Calculated properties

LAK predicts that Al3B2Sb5 [I-4m2] has a computed band gap Eg of 0.57 eV.

r2SCAN gives ScGaO3 [C2/c] a computed Eg (direct) of 4.202 eV.

PBEsol gives CoFe3MnNi [P4mm, no. 99] (under biaxial strain of +1.6% in the (001) plane, other dimensions fixed) a DOS within ~0.2 eV of EF of 1.309 states/eV per atom, a spin polarization near EF of -23.61 %, a largest single-site spin moment (m_max) of 2.778 μ_B and a mean in-plane stress σ∥ (positive = tensile) of 6.371 GPa.

PET-OMAD-S (machine-learned potential) gives Ag5Mg3 [C2/m] a formation enthalpy of -0.19 eV atom⁻¹.

rVV10 predicts that monoclinic benzene (C6H6) [P21/c, no. 14] (-3% (001) biaxial strain) has a mean atomic volume of 9.0 Å³/atom. Measurements on unstrained C6H6 (P21/c) find a volume of 8.37 Å³/atom (120 K, diffraction).

evGW0@r2SCAN gives N [R-3c, no. 167] (+1.2% [1-100]/[11-20] shear strain) a computed Eg (direct) of 14.28 eV. Experimentally, N2 (Pa-3) has an optical gap of 8.5 eV (film, 6 K, VUV absorption).

PET-OMat-S (machine-learned potential) gives C4Cr2TaTi [R-3m, no. 166] a second-order elastic constant C44 of 164.9 GPa, an isotropic Poisson ratio (VRH) of 0.253, a polycrystalline longitudinal sound velocity of 7.333 km s⁻¹, an isotropic aggregate VS of 4.220 km s⁻¹ and a θD from the mean sound velocity of 653.3 K.

HSE06 predicts that ordered GaAs0.4Sb0.6 [I-4m2, no. 119] (uniaxially strained by +0.8% along [110]) has a computed band gap Eg of 0.73 eV.

HSE06 predicts that BaBiHgNa [F-43m, no. 216] has a mean atomic volume of 33.9 Å³/atom.

SevenNet-0 (machine-learned potential) gives Cu2CrSe4 [C2] (remark: doubtful: it includes the strain energy of another functional's geometry) a ΔE relative to the I-42m configuration of 69.98 meV/atom.

PBEsol gives NbSn [I4/mmm, no. 139] (uniaxially strained by +1.6% along [001]) a mean atomic volume of 22.2 Å³/atom.

PBEsol gives Cu4Fe2GaIn [P4/mmm, no. 123] (with the lattice vectors of Fe2Rh4InGa) a ⟨dNN⟩ of 2.591 Å and an average Cu-site bond length (13 nearest neighbors) of 2.753 Å.

r2SCAN gives BaN2Zr [R-3m, no. 166] a DOS within ~0.2 eV of EF of 0.077 states/eV per atom.

HSE06 predicts that AlGaIn2N4 [I-4, no. 82] has a computed Eg (direct) of 2.079 eV and a median photon energy of the optical transitions of 7.718 eV.

r2SCAN gives Ag2As2CaLi2 [R-3m, no. 166] (uniaxially strained by +0.75% along [0001]) an a-axis lattice constant of 4.443 Å, a c-axis lattice parameter of 23.24 Å, a density ρ of 5.260 g/cm³, a ⟨dNN⟩ of 2.693 Å, a shortest Ag–neighbor distance in the first coordination shell of 2.597 Å and a longest Ag bond length in the first coordination shell of 2.737 Å.

v2-sregTM gives CuSn3O4 [P4mm] (+2% biaxial strain in the (001) plane) a DOS within ~0.4 eV of EF of 0.246 states/eV per atom.

MACE-MPA-0 (machine-learned potential) gives Al5Ir2Ti [I4/mmm, no. 139] an incompressibility of 142 GPa.

PBEsol predicts that O6RuSr3 [C2/m, no. 12] (uniaxially strained by -1.5% along [100]) has a DOS within ~0.2 eV of EF of 0.487 states/eV per atom, a spin polarization near EF of 92.78 %, a largest single-site spin moment (m_max) of 1.269 μ_B, a strain energy of 1.524 meV/atom and a uniaxial stress σ (positive in tension) of -2.135 GPa.

OFR2 gives InNiY [P-62m, no. 189] a DOS within ~0.2 eV of EF of 0.792 states/eV per atom.

r2SCAN+D3(BJ) gives C16H4Br4N4 [P-1, no. 2] (+2.4% (100) biaxial strain) (remark: doubtful) a hole effective mass (harmonic mean over directions) of 1.470 mₑ.

r2SCAN gives ZnGaAlSe3Te [P1] a mean atomic volume of 25.9 Å³/atom.

LDA predicts that Bi2GaHf3Zr3 [P-62m, no. 189] (+4.5% (11-20) biaxial strain) has a DOS within ~0.2 eV of EF of 0.357 states/eV per atom.

EAM (force field) gives AuCu6Pd2Pt3 [I4mm, no. 107] (+3% (100) biaxial strain) a mean atomic volume of 13.4 Å³/atom.

GFN1-xTB (tight binding) gives C4Si [R3m] (-1.2% uniaxial strain along [0001]) a conduction-band effective mass of 0.75 mₑ.

vdW-DF3-opt1 predicts that Y4Ir7Pb6 [Im-3m] has a formation enthalpy of -0.36 eV atom⁻¹.

rev-vdW-DF2 predicts that Sn2Re2Se5Te3 [P3m1] (at 6 GPa) (remark: doubtful: the average over energy may be far from the value at the Fermi level itself, and can even change the other way) has a DOS within ~0.4 eV of EF of 0.627 states/eV per atom.

r2SCAN gives ClNU [P4/nmm, no. 129] (uniaxially strained by +1% along [001]) (remark: doubtful) a DOS within ~0.2 eV of EF of 0.511 states/eV per atom and a spin polarization near EF of 100 %.

SCAN predicts that Ti2WZr [P4/mmm, no. 123] has a DOS within ~0.2 eV of EF of 1.491 states/eV per atom and a mean Fermi speed of 2.946 10⁵ m/s.

PBEsol gives Al4PAs3 [Amm2] (on the lattice of Ga4PAs3) a hole effective mass (harmonic mean over directions) of 0.260 mₑ.

HSE06 gives NiPdPt10 [P2/m, no. 10] a DOS within ~0.4 eV of EF of 0.665 states/eV per atom, a spin polarization near EF of -2.93 % and a largest single-site spin moment (m_max) of 1.521 μ_B.

MACE-MPA-0 (machine-learned potential) gives AgCu2I4 [P-42m, no. 111] (+1% (110) biaxial strain) a mean atomic volume of 34.1 Å³/atom.

PET-OMat-S (machine-learned potential) predicts that CrNiPPt4 [P4/mmm, no. 123] has a lowest optical phonon frequency at Γ (imaginary shown as negative) of 64.34 cm⁻¹.